[HSE06@PBE] Ba3P4(010) [Fdd2], 13.8 Å film: calculated smallest direct gap = 1.042 eV
[GGA-PBE] CuLaOSe [P4/nmm]: calculated smallest direct gap = 1.495 eV [measured: band gap 2.8 eV (powder, diffuse reflectance absorption edge)]
[GGA-PBEsol] Ga3P2As(010) [Imm2], 5.8 Å film (remark: doubtful: the gap is so narrow that the bands may be crossed or inverted): calculated smallest direct gap = 0.866 eV
[HSE06@PBE] PbBr2 [Cmce], sheet, 1 layer: calculated smallest direct gap = 4.026 eV [measured: bulk PbBr2 (Pnma): optical gap 3.93 eV (8 K, two-photon excitation spectroscopy)]
[r²SCAN] Pb2SeTe(11-20) [R-3m], 8.9 Å film: calculated smallest direct gap = 1.232 eV [measured: bulk PbSe0.5Te0.5 (alloy, Fm-3m): band gap 0.3 eV (300 K, optical gap)]
[GGA-PBEsol] wurtzite AlN [P63mc], (10-10) surface, 13.5 Å film: calculated smallest direct gap = 2.827 eV [measured: bulk AlN (2H, P63mc): band gap 6.2 eV (300 K)]
[GGA-PBE] chalcopyrite GaCuSe2(110), 4.0 Å film: calculated smallest direct gap = 1.815 eV [measured: bulk GaCuSe2 (chalcopyrite, I-42d): band gap 1.68 eV]
[optB88-vdW] Ba2S3 [I4_1md]: calculated smallest direct gap = 1.503 eV
[HSE] ZnSnSe2 [R3m], sheet, 2 layers: calculated smallest direct gap = 1.314 eV
[HSE06@PBE] Zr2MgO5(001) [Cmcm], 15.6 Å film: calculated smallest direct gap = 5.458 eV
[HSE06@PBE] Ga2ZnS4(101) [I-42m], 18.6 Å film: calculated smallest direct gap = 3.010 eV
[HSE] Te5Se(100) [C2], 5.9 Å film: calculated smallest direct gap = 1.166 eV
[PBE+D3(BJ)] Mo2WS6 [Cm], sheet, 2 layers: calculated smallest direct gap = 1.570 eV
[GGA-PBE] GeSiO4(010) [Cmmm], 12.3 Å film: calculated smallest direct gap = 2.286 eV
[GLLB-SC] MoTe4Br [P-1]: calculated smallest direct gap = 1.187 eV
[LDA] Cd2STe(11-20) [R3m], 8.9 Å film: calculated smallest direct gap = 1.401 eV
[r2SCAN+rVV10] wurtzite InAs [P63mc] (remark: doubtful: the gap is so narrow that the bands may be crossed or inverted): calculated smallest direct gap = 0.109 eV [measured: InAs (wurtzite, P63mc): band gap 0.48 eV (nanostructure, 10 K, polarized photocurrent spectroscopy)]
[r²SCAN] InAl2Sb3 [I-4m2], (100) surface, 4.4 Å film: calculated smallest direct gap = 1.504 eV
[HSE03] HfTiO4 [I-4m2], (100) surface, 3.9 Å film: calculated smallest direct gap = 5.380 eV
[HSE06@PBE] wurtzite BN(11-20), 7.6 Å film: calculated smallest direct gap = 5.739 eV [measured: BN (hexagonal (h-BN), P63/mmc): smallest direct gap 6.4 eV (film, 300 K, photocurrent spectroscopy)]
[PBE0@PBE] rock-salt CaSe: calculated smallest direct gap = 4.884 eV [measured: smallest direct gap 4.9 eV (NaCl structure, 2 K, at X)]
[HSE03] Sn2AsBr [Pmn2_1]: calculated smallest direct gap = 1.098 eV
[GGA-PBEsol] In3NPAs(11-20) [P3m1], 4.0 Å film: calculated smallest direct gap = 1.560 eV
[GLLB-SC] Mo2S2SeTe [Cm], sheet, 2 layers: calculated smallest direct gap = 0.757 eV